DFT results

Ca4Pd4LiZn in C2/m
functional: GGA-PBEsol
volume: 20.8 Å³/atom

rock-salt CaO in Fm-3m, +1.6% uniaxial strain along [110], other dimensions held
functional: r2SCAN+D3(BJ)
lowest optical phonon at the zone centre (negative if imaginary): 273.7 cm⁻¹
mean electronic relative permittivity: 3.522
long-wavelength refractive index (mean over directions): 1.877
measured: unstrained CaO (lime, rock-salt, Fm-3m): refractive index = 1.833 (at 656 nm); unstrained CaO (rocksalt, Fm-3m): electronic permittivity = 3.33

tetragonal SrZn$_2$MgGa in I4mm
functional: rev-vdW-DF2
density of states within about 0.2 eV of the Fermi level: 0.494 states/eV per atom

hexagonal NbCo$_5$ in P$\bar{6}$2m
functional: HSE
remark: doubtful: the cell isn't fully relaxed
energy of formation: 0.08 eV/atom

tetragonal InAlP$_2$ in P$\bar{4}$m2, (100) in-plane biaxial strain of -1.5%
functional: LDA+SOC
calculated smallest direct gap: 1.127 eV
measured: Al0.5In0.5P (alloy, F-43m): smallest direct gap = 2.69 eV (film, 5 K)

CoPt5 in P4/mmm
functional: GGA-PBEsol
volume: 14.4 Å³/atom

triclinic Ga₄InAlP₄Sb₂ in P1
functional: GGA-PBEsol
remark: doubtful: it relaxed to a cell whose proportions differ from the given one's by over 8%
volume: 23.5 Å³/atom

CuAlS2 in P63/mmc
functional: r²SCAN
remark: without LO-TO splitting
top optical phonon: 503 cm-1
measured: CuAlS2 (I-42d): highest zone-centre phonon = 446 cm⁻¹ (single crystal, 300 K, Raman scattering)

orthorhombic Be$_2$HgZnTe$_4$ in Pmm2
functional: N12
mean electron mass: 0.28 m_e

rhombohedral In$_2$Ga$_2$AlSb$_5$ in R3m
functional: DFT-LDA
volume: 30.3 Å³/atom

trigonal NbTa$_5$C$_6$ in P$\bar{3}$m1
functional: r2SCAN-L
density of states within about 0.4 eV of the Fermi level: 0.329 states/eV per atom

orthorhombic MgPtO$_3$ in Cmcm
functional: GAM
remark: without LO-TO splitting
top optical phonon: 624 cm-1

In5Sb3S3 in Pmm2
functional: r²SCAN
volume: 33.3 Å³/atom

trigonal ZnLaPt$_2$Al$_2$ in P$\bar{3}$m1, same cell size and shape as MgLaPt$_2$Al$_2$
functional: GGA-PBEsol
lowest optical phonon at the zone centre (negative if imaginary): 56.48 cm⁻¹

triclinic MgCdSi$_2$SbAs$_3$ in P1
functional: GGA-PBEsol
hole mass (harmonic mean over directions): 0.171 m_e
shear modulus (Hill average): 26.88 GPa
Young's modulus (Hill average): 70.10 GPa
highest zone-centre vibration of the computed cell: 374.4 cm⁻¹
energy of mixing from MgCdSi2As4 and MgCdSi2Sb4 in the I-4 structure: 12.09 meV/atom
Poisson's ratio (Hill average): 0.304

cubic HfZrNi$_4$ in F$\bar{4}$3m
functional: HSEsol
volume: 13.3 Å³/atom

monoclinic MgZn$_3$S$_2$Te$_2$ in C2, ε_[100] = -1.6%, uniaxial
functional: evGW0@r2SCAN
calculated band gap: 3.05 eV

cubic VCo$_3$S$_4$ in P$\bar{4}$3m, same cell size and shape as VCo$_3$Se$_4$
functional: r²SCAN
remark: without LO-TO splitting
top optical phonon: 468 cm-1

hexagonal SrPtAs in P$\bar{6}$m2
functional: SCAN
density of states within about 0.2 eV of the Fermi level: 0.451 states/eV per atom
mean Fermi velocity: 6.450 10⁵ m/s
energy relative to the P63/mmc structure: -2.38 meV/atom

orthorhombic CaS$_2$ in Cmcm
functional: HISS
calculated smallest direct gap: 3.432 eV
hole mass (harmonic mean over directions): 0.554 m_e

tetragonal CaPtSi in P4/nmm
functional: HSE
volume: 20.5 Å³/atom

cubic Ba$_2$SnMnO$_6$ in Fm$\bar{3}$m
functional: HSE
remark: not the ground state; without LO-TO splitting
top optical phonon: 742 cm-1

VClBr3 in Pmn21
functional: r2SCAN+rVV10
volume: 31.9 Å³/atom

monoclinic Hf$_2$TiS$_5$Se in Cm
functional: rVV10
hole mass (harmonic mean over directions): 0.633 m_e

monoclinic Mg$_3$Zn$_3$S$_2$Se$_4$ in Cm, ε_[010] = -1%, uniaxial
functional: HSE
remark: without LO-TO splitting
top optical phonon: 350 cm-1

trigonal Si$_5$C in P3m1, biaxially strained by +1.6% in the (0001) plane, cell otherwise fixed
functional: Tersoff (force field)
energy relative to the unstrained cell: 6.789 meV/atom
mean in-plane stress, positive in tension: 4.023 GPa

rhombohedral BaSrPdAl in R3m
functional: PET-OMat-S (machine-learned potential)
lowest optical phonon at the zone centre (negative if imaginary): 48.72 cm⁻¹

tetragonal La$_2$PdZnAs$_2$O$_2$ in P$\bar{4}$m2, ε_[100] = +0.8%, uniaxial
functional: GGA-PBEsol
calculated band gap: 0.00 eV

trigonal AlBNP in P3m1, under 10 GPa pressure
functional: HSE
calculated band gap: 1.97 eV

cubic LaAuCu$_4$ in F$\bar{4}$3m
functional: DFT-LDA
energy of formation: -0.26 eV/atom

rhombohedral Sn$_2$Pb$_3$S$_3$Se$_2$ in R$\bar{3}$m
functional: TM
volume: 26.3 Å³/atom

B2 YIr in Pm-3m
functional: GGA-PBEsol
lattice constant a: 3.384 Å
density: 12.05 g/cm³
mean distance to the nearest neighbour: 2.930 Å
mean distance from Ir to its 8 nearest neighbours: 2.930 Å
measured: a = 3.4 Å